At the PBE0@PBE level, In$_{Ga}$ in monoclinic GaAlO$_{3}$ (sublattice concentration 1/6) shows a calculated largest energy gap near the Fermi level of 5.712 eV and a calculated HOMO-LUMO energy gap ΔE$_{HL}$ of 5.712 eV. Measurements on GaAlO3 (alloy, R-3c) find a band gap of 6.45 eV (film, XPS energy-loss onset). According to PBE, a (111) slab of vacancy-ordered double perovskite Cs$_{2}$PtI$_{6}$ (13.0 Å thick film) (remark: doubtful: it includes the strain energy of another functional's geometry) has a surface energy σ of 0.0 J/m². At the PBE level, S$_{Sn}^{×}$ in lead tin sulfide (Pb$_{3}$SnS$_{4}$) (space group P4/mmm, no. 123) (32-atom simulation cell) (remark: doubtful: the moment doesn't fit the electron count, so bands are partly filled on this k-mesh) shows a net magnetic moment of the simulation cell (spin only) of 1.798 μ_B and a largest atomic spin magnetic moment of 0.773 μ_B. At the MACE-MPA-0 (machine-learned potential) level, Hg substituting for Cd in CdO (space group Fm-3m) (1 in 16) shows a substitution energy E$_{sub}$ of 1.9 eV. At the HSE06 level, a freestanding sheet of ordered Sb$_{2}$Se$_{1.5}$Te$_{1.5}$ (space group Pm, no. 6) (number of layers: 1) (remark: doubtful) shows an ionisation energy of 5.7 eV. According to PBE, a (010) slab of platinum palladium silicide (PtPdSi$_{2}$) (space group Pmc2$_{1}$, no. 26) (17.8 Å thick film) has a vacuum work function of 4.9 eV. According to PBE, Al$_{2}$B$_{4}$P$_{5}$N (space group Cm, no. 8) has a reciprocal of the direction-averaged inverse hole effective mass of 0.398 mₑ and an energy relative to the composition-weighted average of Al$_{6}$P$_{5}$N and B$_{6}$P$_{5}$N in their P31m forms of 80.56 meV atom⁻¹. According to LAK, La$_{i}^{×}$ in lanthanum antimonide (La$_{5}$Sb$_{3}$) (space group P6$_{3}$/mcm, no. 193) (32-atom simulation cell) has a density of states within about 0.4 eV of the Fermi energy of 0.844 states/eV per atom. At the PBEsol level, Hf$_{Ta}$ in Ta$_{3}$Pb intermetallic (space group Pm$\bar{3}$n, no. 223) (sublattice concentration 1/24) shows a substitution energy E$_{sub}$ of -0.1 eV. According to LDA, a (100) slab of niobium molybdenum arsenide (NbMoAs$_{2}$) (space group Imm2, no. 44) (10.0 Å thick film) has a density of states within about 0.2 eV of the Fermi energy of 0.801 states/eV per atom. At the PBE level, a (110) film of LaC2 (about 14 Å thick) shows a unit cell dimension a of 5.588 angstrom, a unit-cell edge length b of 6.575 angstrom, an average distance from each atom to its closest neighbor of 1.744 angstrom and a vertical distance between the top and bottom atoms of 11.24 angstrom. At the PBEsol level, a (100) slab of theta-Al$_{2}$O$_{3}$ (22.9 Å thick film) shows a surface energy σ of 0.8 J/m². In the lab, Al2O3 (phase not stated) shows a mean surface energy of 0.9 J/m². At the rigid-ion Morse (force field) level, a (0001) slab of scandium oxide (Sc$_{2}$O$_{3}$) (space group R$\bar{3}$c, no. 167) (4.7 Å thick film) shows a surface energy σ of 1.8 J/m². According to r2SCAN, a (110) slab of TiWRuCu intermetallic (space group P4mm, no. 99) (8.8 Å thick film) has a calculated electronic band gap of 0.0 eV. At the PET-OMat-S+D3(BJ) (machine-learned potential) level, ordered In$_{1.5}$Al$_{0.5}$S$_{3}$ (space group R3, no. 146) shows a formation energy per atom of -0.8 eV/atom. According to PBEsol, a (101) slab of Bi$_{2}$O$_{2}$Te (film thickness ~8 Å, plane indexed on the ordered lattice, La replacing the outermost Bi atoms) has an average distance from each atom to its closest neighbor of 2.454 angstrom, a vertical distance between the top and bottom atoms of 5.948 angstrom and a nearest-neighbour distance from a substitution site to the rest of the slab of 2.233 angstrom. According to PBE, O$_{i}^{×}$ in manganese nickel oxide (Mn$_{2}$NiO$_{3}$) (space group P$\bar{3}$m1, no. 164) (48 atoms per supercell, pure elements as reference) (remark: doubtful) has an E$_{f}$ of 0.1 eV. According to r2SCAN, Cr$_{2}$In intermetallic (space group I4/mmm, no. 139) has a mean atomic volume of 14 A^3/atom. According to PBEsol, the (010) surface of Zr2PtNi (space group Amm2) (6.7 Å film) has an average distance from each atom to its closest neighbor of 2.602 angstrom, a slab thickness d between the centres of the outermost atoms of 4.970 angstrom and a shortest interatomic distance d$_{min}$ of 2.568 angstrom. At the WC level, Hf substituting for Nb in ilmenite-type LiNbO3 (space group R-3) (1 in 8) shows a net magnetic moment of the simulation cell (spin only) of 0.999 μ_B and a largest atomic spin magnetic moment of 0.092 μ_B. According to PBE, zinc selenide (ZnSe) (space group P4$_{2}$/mnm, no. 136) has a mean atomic volume of 25 A^3/atom. In the lab, ZnSe (F-43m) shows a volume of 22.55 Å³/atom (diffraction). According to PBE, MnSnSbAsO$_{8}$ (space group Cm, no. 8) has a mean atomic volume of 14 A^3/atom. According to PBE, a (001) slab of alpha-MoSi$_{2}$ (space group I4/mmm, no. 139) (3.9 Å thick film) has a vacuum work function of 4.4 eV. Experiment gives MoSi2 (I4/mmm) a work function of 4.73 eV. According to LDA, a neutral Se vacancy (next to 2 Bi and 1 Sb) in a sheet of BiSbSe3 (20-atom cell, from the pure elements) (remark: doubtful: it includes the strain energy of another functional's geometry) has an E$_{f}$ of 1.5 eV. At the PET-OMat-S (machine-learned potential) level, S$_{P}$ (next to 3 Ga and 1 In) in InGa$_{5}$P$_{3}$As$_{3}$ (space group Pm, no. 6) (sublattice concentration 1/6) shows a substitution energy E$_{sub}$ of 0.0 eV. According to PBE, a (11$\bar{2}$0) slab of CoAg intermetallic (space group R$\bar{3}$m, no. 166) (9.5 Å thick film) has an average distance from each atom to its closest neighbor of 2.526 angstrom, a slab thickness d between the centres of the outermost atoms of 8.503 angstrom and a shortest interatomic distance d$_{min}$ of 2.285 angstrom. At the PBE level, Ni2PAsS2 (space group P21) shows a mean atomic volume of 15 A^3/atom. At the LAK level, a (010) slab of BaNCSCl (space group P2$_{1}$/m, no. 11) (7.0 Å thick film) shows an electron affinity of 1.3 eV. According to PBE+D3(BJ), ordered AuBr$_{0.5}$I$_{0.5}$ (space group Amm2, no. 38) has a unit cell dimension a of 3.820 angstrom, a unit-cell edge length b of 6.984 angstrom and a unit-cell edge length c of 8.367 angstrom. At the PBE level, a (100) slab of In$_{2}$AlNSb$_{2}$ (space group I$\bar{4}$m2, no. 119) (8.2 Å thick film) shows a density of states within about 0.2 eV of the Fermi energy of 0.156 states/eV per atom. At the PBE0@PBE level, a freestanding sheet of lead tin oxide (PbSnO$_{2}$) (space group P4/nmm, no. 129) (2 layers thick) shows a calculated electronic band gap of 2.5 eV. According to PBE, ordered Ge$_{0.5}$Si$_{0.5}$O$_{2}$ (space group C222$_{1}$, no. 20) (remark: doubtful: it includes the strain energy of another functional's geometry) has a formation energy per atom of -2.1 eV/atom.